Computed values

- tetragonal Ge1 O4 Si1 [P$\bar{4}$2$_{1}$m]: HSE calculated band gap 4.88 eV
- TiIrO4 [P21/c], (010) surface, 6.9 Å film: GGA-PBEsol calculated band gap 0.00 eV
- MgSn3O4 [Pmm2]: LDA calculated band gap 0.43 eV
- tetradymite-type Sb$_{2}$SeTe$_{2}$ [R$\bar{3}$m], ultrathin sheet, 1 layer thick: HSEsol calculated band gap 0.96 eV; vs experimental value: bulk Sb2SeTe2 (R-3m): band gap 0.34 eV (296 K, optical transmission)
- monoclinic C1 Ge4 Si3 Sn2 [Cm]: PW91 calculated band gap 0.00 eV
- cubic In1 N4 Sc3 [Pm$\bar{3}$m]: GGA-PBE calculated band gap 0.51 eV
- trigonal Ga2 N1 P1 [P3m1], (11$\bar{2}$0) facet, film thickness 7.1 Å: vdW-DF2 calculated band gap 1.01 eV
- stishovite (SiO$_{2}$), (110) facet, film thickness 15.0 Å: GGA-PBE calculated band gap 3.86 eV; vs experimental value: bulk SiO2 (P42/mnm): optical gap 8.75 eV (single crystal, 290 K, optical absorption threshold)